Calculated properties

1. TlTaCl6 [F-43m]: PBE enthalpy of formation -1.35 eV atom⁻¹
2. RuTi2Zr [P4/nmm, tetragonal]: PBEsol enthalpy of formation -0.37 eV atom⁻¹
3. Al4CoLa [Pmma, orthorhombic]: PBE enthalpy of formation -0.51 eV atom⁻¹
4. Mg3Co4Ge4 [Immm]: r²SCAN enthalpy of formation -0.09 eV atom⁻¹
5. CoKO3 [Pm-3m, cubic]: r²SCAN enthalpy of formation -0.99 eV atom⁻¹
6. CrO3Sc [R-3, rhombohedral]: r²SCAN+rVV10 enthalpy of formation -3.15 eV atom⁻¹
7. Co4MnY [P6/mmm, hexagonal]: r²SCAN enthalpy of formation -0.11 eV atom⁻¹
8. CsCl-type PtSc: r²SCAN enthalpy of formation -1.30 eV atom⁻¹; vs observed: formation enthalpy -209.6 kJ/mol
9. AgCr2S4 [R3m, rhombohedral]: r²SCAN+rVV10 enthalpy of formation -0.74 eV atom⁻¹
10. K2Nb3Cl9 [C2/m]: r²SCAN+rVV10 enthalpy of formation -1.83 eV atom⁻¹
11. BeNi2Ta [Fm-3m, cubic]: PBE enthalpy of formation -0.23 eV atom⁻¹
12. BiNi9 [C2/m, monoclinic]: r²SCAN enthalpy of formation 0.03 eV atom⁻¹
13. double perovskite Ba2MgWO6 [Fm-3m]: PBE enthalpy of formation -2.74 eV atom⁻¹
14. WRe3N [P63mc]: r²SCAN enthalpy of formation -0.12 eV atom⁻¹
15. Ta2Nb4Si3 [I4/mcm]: PBE enthalpy of formation -0.58 eV atom⁻¹
16. K2CuCl2F2 [I4/mmm]: r²SCAN enthalpy of formation -2.08 eV atom⁻¹
17. YIr2Ga3 [P6/mmm]: r²SCAN enthalpy of formation -0.69 eV atom⁻¹
18. ordered Cs0.8K0.2Br [I-4m2, tetragonal]: r²SCAN+rVV10 enthalpy of formation -2.00 eV atom⁻¹
19. CrKLiO4 [P6_3, hexagonal]: PBE enthalpy of formation -2.06 eV atom⁻¹
20. K4MnOF4 [R3m]: r²SCAN enthalpy of formation -2.66 eV atom⁻¹
21. AlLi2Y [Cmcm, orthorhombic]: PBE enthalpy of formation -0.13 eV atom⁻¹
22. Ga2(BO3)F3 [P31c]: r²SCAN enthalpy of formation -2.60 eV atom⁻¹
23. NaFeO2 [Pna21]: PBE+U enthalpy of formation -1.80 eV atom⁻¹; vs observed: formation enthalpy -698.3 kJ/mol (orthorhombic, 298 K)
24. AgLuO2 [P6_3/mmc, hexagonal]: r²SCANh enthalpy of formation -2.49 eV atom⁻¹